At the r2SCAN, harmonic level, Ce2AsO2 [P-3m1] shows a lowest optical phonon at Γ (negative if imaginary) by r2SCAN of 107 cm⁻¹, a highest phonon at Γ without the LO shift by r2SCAN of 396 cm⁻¹, a lowest phonon among the waves that double the cell (negative if imaginary) by r2SCAN of 70 cm⁻¹, a most imaginary phonon (negative, or 0 if there is none) by r2SCAN of 0 cm⁻¹, a top of the phonon spectrum by r2SCAN of 396 cm⁻¹ and a mean phonon frequency by r2SCAN of 207 cm⁻¹. According to r2SCAN, Si2C [P4_2/ncm] has a formation energy of 0.0 eV per atom. According to r2SCAN, Ta2S [P4/nmm] has a volume of 17 Å³ per atom. In experiments on Ta2S (Pbcm), the volume is 17.35 Å³/atom (diffraction). According to r2SCAN, the (114) surface of PbS2 [I4/mcm] has a surface energy of 0.3 J/m². At the HSE06 level, NaF2 [Pnnm] shows a computed band gap of 4.3 eV. According to r2SCAN, CaHf2SiO7 [Cmcm] has a net magnetic moment of 0.0 μB per atom. According to r2SCAN, D022 HfAl3 [I4/mmm] has a density of 6.33 g/cm³, a cohesive energy of 4.71 eV/atom and a states at Fermi level of 0.289 per eV per atom. At the r2SCAN level, the (110) surface of LaAg35 [P4/mmm] shows a surface energy of 0.9 J/m². According to r2SCAN, BiTh3N3 [C2/m] has a density of 10.21 g/cm³, an energy above competing phases of -28 meV/atom and a cohesive energy of 6.68 eV/atom. At the PBEsol level, HfTa2B2C2 [P-6m2] shows a net magnetic moment of 0.0 μB per atom. According to r2SCAN, Mn4Rh6CuAuIn4 [P2_1] has a formation energy of -0.4 eV per atom. At the r2SCAN+rVV10 level, CaAl3 [P63/mmc] shows a density of 2.42 g/cm³, an energy above competing phases of 75 meV/atom, a cohesive energy of 3.56 eV/atom and a states at Fermi level of 0.48 per eV per atom. At the the study of doping limits (r2SCAN, against HSE06's band edges) level, Cs4GeO4 [C2/c] shows a p-type doping limit above the valence-band top of 0.66 eV and a n-type doping limit below the conduction-band bottom of 0.26 eV. According to r2SCAN, the (112) surface of Ta2NbRe2 [I4/mmm] has a work function of 4.3 eV. At the HSE06 level, CaMgAl4O8 [P2_1/m] shows a computed least direct gap of 7.09 eV, a density of 3.98 g/cm³ and an energy above competing phases of 85 meV/atom. According to r2SCAN, Ta2O5 [I4_1/amd] has a volume of 14 Å³ per atom. In the lab, Ta2O5 (Pmmm) shows a volume of 12.73 Å³/atom (diffraction). According to r2SCAN+rVV10, SrSnAs2 [C2/c] has a formation energy of -0.7 eV per atom. According to r2SCAN, BaCa2Sn3 [Cmcm] has a net magnetic moment of 0.0 μB per atom. At the r2SCAN level, the (001) surface of LiFeIr3Al [Amm2] shows a surface energy of 2.3 J/m². At the r2SCAN level, MoPt [Pmma] shows a formation energy of -0.3 eV per atom. At the learned potential, on a structure that it relaxed and DFT didn't level, the (111) surface of Mg3TiNi2 [Fd-3m] shows an adsorption energy of Cl by a learned potential, on a structure that it relaxed and DFT didn't of -3.00 eV, an adsorption energy of OH by a learned potential, on a structure that it relaxed and DFT didn't of -2.49 eV and an adsorption energy of Cl less that of OH by a learned potential, on a structure that it relaxed and DFT didn't of -0.51 eV. At the r2SCAN+rVV10 level, Sc2Mg2Ag [I4/mmm] shows an elongation of the equilibrium shape of 1, a flatness of the equilibrium shape of 1.24, a share of the equilibrium shape on its main form of face of 33 %, a mean surface energy of the equilibrium shape of 1.17 J/m², a formation energy of a 5 nm particle of 0.093 eV per atom and a sphericity of the equilibrium shape of 0.93. According to r2SCAN+rVV10, the (001) surface of MgHfN2 [I4_1/amd] has a semilocal ionisation energy of 4.48 eV and a semilocal electron affinity of 3.33 eV. At the r2SCAN+U level, BiFeO4 [P2/c] shows a lead of parallel spins over the best other order of -64 meV per magnetic atom. According to r2SCAN, the (0001) surface of BaCaMg4N4 [P-3m1] has a surface energy of 0.7 J/m². At the r2SCAN level, the (11-2) surface of Ta2Co2GeSi [P2_1/m] (no spin) shows a work function of 4.6 eV. According to r2SCAN, BiSbO4 [P2/c] has a formation energy of -1.4 eV per atom. According to r2SCAN+rVV10, CsGaCl4 [Pnma] has a shear modulus of 4 GPa and a Young's modulus of 11 GPa. At the r2SCAN+U level, Mg6Cr2RhV9O24 [P-1] shows a density of 4.42 g/cm³ and an energy above competing phases of 27 meV/atom. According to r2SCAN+rVV10, the (21-34) surface of SrCaSeS [R3m] has a surface energy of 0.8 J/m². At the r2SCAN+rVV10 level, MoB6O12 [R-3] shows a volume of 12 Å³ per atom. According to r2SCAN+rVV10, Hf6Ge7Se7 [P4/nmm] has a formation energy of -1.0 eV per atom.